How well do first-principles methods describe Cs2K2TeO5 (P42/mnm)?

Volume: calculated: r²SCAN 20.27 Å³/atom; r2SCANh 20.14 Å³/atom | measured: 20.13 Å³/atom (diffraction)